First-principles data

At the DFT (PBE) level, AlHf6BSb (P-6) (keeping the Ti6AlBSb lattice) shows a calculated bandgap of 0.0 eV.
According to rev-vdW-DF2, MoHf3C4 (R-3m) has a calculated bandgap of 0.0 eV.
According to WC, a two-dimensional (2D) nanosheet of MoSnS2Se2 has a calculated bandgap of 0.0 eV.
According to DFT (r2SCAN), AuRb (Pm-3m) ((001) biaxial strain, ε = -1.5%) has a calculated bandgap of 0.4 eV.
Experimentally, MoTe2 (P63/mmc) has a band gap of 1.04 eV (unstrained, layered flake in photodetector). According to DFT (PBEsol), 2H-MoTe2 (P63/mmc) (pressurized to 1 GPa) has a calculated bandgap of 0.6 eV.
According to vdW-DF2, cubic perovskite PbRbCl3 (pressurized to 0.5 GPa) has a calculated bandgap of 2.1 eV.
At the HSE06@PBE level, vacancy-ordered double perovskite PtRb2Br6 shows a calculated bandgap of 2.3 eV.
According to DFT (PBE), BaPbTi2O6 (Pmm2) (on the lattice of BaPbZr2O6) has a calculated bandgap of 1.7 eV.
As measured, unstrained NbC0.5 (alloy, orthorhombic) has a band gap of 0 eV (a metal, no gap). According to DFT (r2SCAN), Nb2C (P-3m1) ((0001) biaxial strain, ε = +0.5%) has a calculated bandgap of 0.0 eV.
Measurements on HfSiO4 (amorphous) find a band gap of 6.0 eV. According to GW (G0W0@LDA), HfSiO4 (Cmmm) has a calculated bandgap of 4.1 eV.
According to PBE+D3(BJ), ZrTiTe4 (P-3m1) has a calculated bandgap of 0.0 eV.
At the DFT (PBEsol) level, FeKSe2 (C2/c) ((001) biaxial strain, ε = -1.5%) shows a calculated bandgap of 0.2 eV.
At the HSE06@PBE level, Al6P5As (P3m1) (pressurized to 1 GPa) shows a calculated bandgap of 2.0 eV.
At the GW (G0W0@PBE) level, Na3Cl2Br (P-6m2) ((0001) biaxial strain, ε = -1.5%) shows a calculated bandgap of 6.4 eV.
At the HSE06@PBE level, MgCdZn2Te4 (Cm) (-0.75% biaxial strain in the (001) plane) shows a calculated bandgap of 2.0 eV.
According to DFT (PBE), TaWGeSi3 (P4mm) (shear strain of +6.75% between the [100] and [001] directions) has a calculated bandgap of 0.0 eV.
According to mBJ, ordered Mg0.5Cd0.25Zn0.25S (P4mm) has a calculated bandgap of 2.0 eV.
At the DFT-LDA level, a two-dimensional (2D) nanosheet of Ge2PBr (-2.4% equibiaxial in-plane strain) shows a calculated bandgap of 1.1 eV.
According to DFT (PBE), ordered In0.75Ga0.25 (Fm-3m) has a calculated bandgap of 0.0 eV.
At the GW (G0W0@PBE) level, cristobalite-type BPO4 (I-4) shows a calculated bandgap of 10.6 eV.
Experiment gives unstrained CuGa0.5Al0.5O2 (alloy, R-3m) a band gap of 2.84 eV (optical absorption). According to hybrid DFT (HSE06), ordered CuGa0.5Al0.5O2 (P-3m1) ((0001) biaxial strain, ε∥ = +2.4%, ε⊥ = 0) has a calculated bandgap of 2.7 eV.
At the rev-vdW-DF2 level, TlZnScC2 (P-4m2) shows a calculated bandgap of 0.0 eV.
In the lab, GaI3O9 (P63) shows an optical gap of 3.94 eV (at an unstated temperature, by optical measurement). At the HSE06@PBE level, GaI3O9 (P63) shows a calculated bandgap of 4.7 eV.
As measured, In0.5Ga0.5N (alloy, wurtzite, P63mc) has a band gap of 1.75 eV (film, 295 K, optical absorption). At the GLLB-SC level, ordered In0.5Ga0.5N (P3m1) ((0001) biaxial strain, ε = +2.4%) shows a calculated bandgap of 0.9 eV.
According to DFT (PBE), Zn2HfBa (P4/mmm) (+2% axial strain in the [110] direction) has a calculated bandgap of 0.0 eV.
At the WC level, AlNaH4 (I41/a) ((001) biaxial strain, ε = -1.5%) shows a calculated bandgap of 4.4 eV.
In experiments on WS2 (P63/mmc), the band gap is 1.35 eV (2H, bulk). According to r²SCANh, 2H-WS2 (P63/mmc) has a calculated bandgap of 1.6 eV.
At the hybrid DFT (HSE06) level, Ga3CdZn2Sc3O12 (Cm) (-2% axial strain in the [010] direction) shows a calculated bandgap of 3.9 eV.
According to PBE+SOC, Ru8Nb4TaTi3 (P4mm) (pressurized to 16 GPa) has a calculated bandgap of 0.0 eV.
At the DFT-LDA level, LuB4 (P4/mbm) shows a calculated bandgap of 0.0 eV.
At the HSE06@PBE level, Al3P2As (Cm) shows a calculated bandgap of 2.5 eV.
At the DFT (PBE) level, ordered Ga0.5Al0.5Sb (P-4m2) shows a calculated bandgap of 0.3 eV.